Within DFT-HSE06, rhombohedral Ga4Al3P3Sb4 (R3m) is found to have a calculated widest gap near the Fermi level of 0.274 eV and a calculated gap between filled and empty levels of 0.274 eV.
The (001) surface of Mg6Pt5Ag (P2/m) (20.5 Å film) was studied in BLYP, where its density of states within about 0.2 eV of the Fermi level equals 0.282 states/eV per atom.
A (0 1 0)-oriented surface of monoclinic Pd3Au4Cu (C2/m) (slab thickness = 4.0 Å) was studied in DFT-PBEsol, where its calculated band gap equals 0.00 eV.
A Si atom occupying a N lattice site (next to 1 Al and 3 Ga) in orthorhombic ordered Ga0.75Al0.25N (Pmm2) (1 out of 16) was studied in DFT-r2SCAN, where its substitution energy equals 6.34 eV.
In experiments on bulk GeP (C2/m), the band gap is 0.9 eV. Within r2SCAN+D3(BJ), a sheet of GeP (R3m) (3 layers) is found to have a calculated band gap of 0.56 eV.
rhombohedral CrGa4 (R-3m) was studied in DFT (LDA), where its density of states within about 0.4 eV of the Fermi level equals 0.262 states/eV per atom.
Within DFT-r2SCAN, a (1 1 0)-oriented surface of tetragonal RuCu2Al3 (P4/mmm) (slab thickness = 12.8 Å) is found to have a surface energy of 1.59 J/m2.
trigonal YAgSe2 (P3m1) was studied in DFT-HSE06, where its calculated band gap equals 2.69 eV.
Within vdW-DF-cx, orthorhombic tungsten diphosphide is found to have a density of states within about 0.4 eV of the Fermi level of 0.184 states/eV per atom.
A neutral Se vacancy (site 2 of 3) in monoclinic Pb4SnSe5 (C2/m) (30-atom supercell) was studied in GW (G₀W₀@r2SCAN) (remark: doubtful), where its calculated widest gap near the Fermi level equals 0.383 eV and its calculated gap between filled and empty levels equals 0.383 eV.
Within DFT-r2SCAN, orthorhombic ordered BaSe0.25Te0.75 (Cmmm) is found to have an elastic Debye temperature of 185.5 K.
Within DFT-r2SCAN, a Ge atom occupying a Mo lattice site in beta-zinc molybdate (1 out of 4) is found to have a net spin moment of the cell of 2 μB and a largest spin moment on one atom of 0.750 μB.
A (1 0 0)-oriented surface of tetragonal Sc5SiTe4 (I4/m) (slab thickness = 9.1 Å) was studied in DFT-HSE06, where its calculated band gap equals 0.00 eV.
The (001) surface of Mg3MoN4 (C2/m) (12.1 Å film) was studied in r2SCAN+D3(BJ), where its ionization energy equals 4.25 eV.
Within DFT-PBEsol, a Nb atom occupying a W lattice site in a sheet of WMoSSe3 (1 out of 6) (remark: doubtful) is found to have a work function of 5.69 eV.
A neutral Ba vacancy in Ba2Ag3Al4Sn (P-4m2) (30-atom cell) was studied in r2SCAN+SOC, where its density of states within about 0.4 eV of the Fermi level equals 0.510 states/eV per atom.